## CoPdO₂ delafossite, at 10 GPa
DFT (PBEsol) results
ab-plane electron-phonon resistivity at 300 K: 2.255 μΩ cm
phonon resistivity ρ_ph parallel to c at T = 300 K: 601.2 μΩ cm
λ: 0.047
electronic MFP λ_e (T = 300 K): 62.49 nm
lab value: CoPdO2 (R-3m) at ambient pressure: resistivity = 1070 μΩ cm (single crystal, along c, 300 K); CoPdO2 (R-3m) at ambient pressure: resistivity = 3.65 μΩ cm (in the basal plane, 300 K, four top contacts)

## HfCoGe (P4/nmm)
PBEsol+DMFT results
largest persistent d-electron local moment in the paramagnet: 0.243 Bohr magnetons
largest instantaneous d-shell magnetic moment: 1.416 Bohr magnetons
quasiparticle mass renormalization: 1.283

## SnZn₂SiAs₄ (I4̄2m), at 1.5 GPa
hybrid DFT (HSE06) results
computed energy gap: 0.80 eV

## Ga₅InSb₆ (P31m)
SCAN+rVV10 results
formation enthalpy: -0.12 eV per atom

## PtNiAgAl3 (P4mm)
hybrid DFT (HSE06) results
computed energy gap: 0.00 eV

## CaMg5As4 (P-3m1)
DFT (r2SCAN) results
formation enthalpy: -0.95 eV per atom

## BaSrAl4 (F-43m)
WC results
computed energy gap: 0.00 eV

## CdCu₂GeTe₂Se₂ (Fmm2)
PBEsol+D3 results
remark: doubtful: it includes the strain energy of another functional's geometry
formation enthalpy: -0.18 eV per atom

## Sc₄Sr₃O₉ (R3̄m)
rigid-ion Morse (force field) results
arithmetic mean of the Voigt and Reuss shear moduli: 67.34 GPa
Young's modulus (Voigt–Reuss–Hill average): 172.4 GPa
elastic tensor component C11: 228.0 GPa
elastic tensor component C12: 83.24 GPa
elastic tensor component C13: 69.89 GPa
elastic tensor component C33: 275.4 GPa

## PbSi₇ (P3m1)
DFT (PBEsol) results
average volume per atom: 21.9 A^3/atom

## Ti₅Ge (Cmmm), on the lattice of Ti5Sn
PET-OMAD-S (machine-learned potential) results
remark: doubtful: it relaxed to a cell whose proportions differ from the given one's by over 8%
lowest optical phonon frequency at Γ (imaginary shown as negative): 127.3 cm⁻¹

## AgAlSe2 (P-4m2), +1.5% biaxial strain in the (001) plane, other dimensions held
DFT (r2SCAN) results
total energy per atom referenced to zero strain: 4.153 meV/atom
mean in-plane stress σ_∥ (positive = tensile): 1.798 GPa

## Al₃InAs₄ (I4/mmm)
GFN1-xTB (tight binding) results
average volume per atom: 16.9 A^3/atom

## CsCuSe (Cmcm), -1.2% uniaxial strain along [100]
optPBE-vdW results
total energy per atom referenced to zero strain: 0.282 meV/atom
uniaxial tensile stress (negative in compression): -0.184 GPa

## L12 Ni₃Pt, +2% biaxial strain in the (110) plane
DFT (r2SCAN) results
remark: without LO-TO splitting
highest phonon wavenumber at q = 0 (without LO–TO splitting): 267 cm⁻¹

## ScYSe₂O₆F₂ (Pm)
HSE06+BSE results
E_B of the lowest-lying direct exciton: 1.424 eV
lowest bright exciton energy: 3.854 eV
BSE refractive index at 589 nm: 1.862

## AuCrSe2 (R3m)
mTASK results
total magnetic moment per atom: 0.75 Bohr magnetons per atom

## AlInCuLiTe₄ (I4̄), +3% uniaxial strain along [110]
GLLB-SC results
computed energy gap: 2.28 eV

## Ba4SiGeO4Se4 (Pm)
r2SCAN+rVV10 results
average volume per atom: 23.1 A^3/atom

## ZnZr₄Mg (P4/mmm)
hybrid DFT (HSE06) results
formation enthalpy: -0.09 eV per atom

## Ga₂AgKS₄ (I4̄2m)
DFT (PBEsol) results
remark: doubtful
low-frequency dielectric constant: 9.1

## ZrCu2Ni2Ga (Imm2), +0.5% biaxial strain in the (001) plane
DFT (r2SCAN) results
distance from gallium to the furthest atom in its first coordination sphere: 2.998 Å
strain perpendicular to the (001) plane: -0.615 %

## Al₃AgTi₄ (Pmmm)
hybrid DFT (HSE06) results
formation enthalpy: -0.29 eV per atom

## CrB-type calcium monosilicide (Cmcm)
SevenNet-0 (machine-learned potential) results
lowest optical phonon frequency at Γ (imaginary shown as negative): 117.3 cm⁻¹